Computed values

PET-MAD-S 1.6+D3(BJ) (machine-learned potential) predicts that Sn₄HfS₈Se₂ (space group P3m1, #156) has a ΔEf of -0.82 eV per atom. Experiment gives H2Zn2SiO5 (Imm2) a volume of 11.46 Å³/atom (70 K, diffraction). MACE-MPA-0 (machine-learned potential) predicts that hemimorphite (H₂Zn₂SiO₅) has a V/N of 12.0 A^3/atom. PET-OMat-S (machine-learned potential) gives Pd₂Lu (space group I4/mmm, #139) a second-order elastic constant C44 of 32.41 GPa and a VRH Poisson's ratio of 0.395. WC gives cubic perovskite CaSnO3 (space group Pm-3m) (remark: doubtful) an orientationally averaged effective hole mass (harmonic average) of 1.035 m_e. DFT (PBEsol) gives Zr2CN (space group P-3m1) an a-axis lattice constant of 3.266 angstrom, a length of lattice vector c of 15.97 angstrom, a crystal density of 7.039 g/cm3 and a mean nearest-neighbour distance of 2.288 angstrom. vdW-DF predicts that 1T-SnSe₂ (space group P3̄m1, #164) (+2% biaxial strain in the (0001) plane) has a minimum optical phonon frequency ω_min at the Γ point (imaginary modes negative) of 115.3 1/cm. DFT (PBEsol) predicts that NiCoSi₄ (space group P4/mmm, #123) has an a-axis lattice constant of 3.768 angstrom, a length of lattice vector c of 5.341 angstrom, a crystal density of 5.036 g/cm3, a mean nearest-neighbour distance of 2.301 angstrom, a minimum first-shell distance around Co of 2.297 angstrom and a largest Co–ligand distance in the first coordination shell of 2.297 angstrom. In experiments on RuTi (Pm-3m), the volume is 14.42 Å³/atom (diffraction). DFT (PBE) predicts that B2 RuTi has a V/N of 14.6 A^3/atom.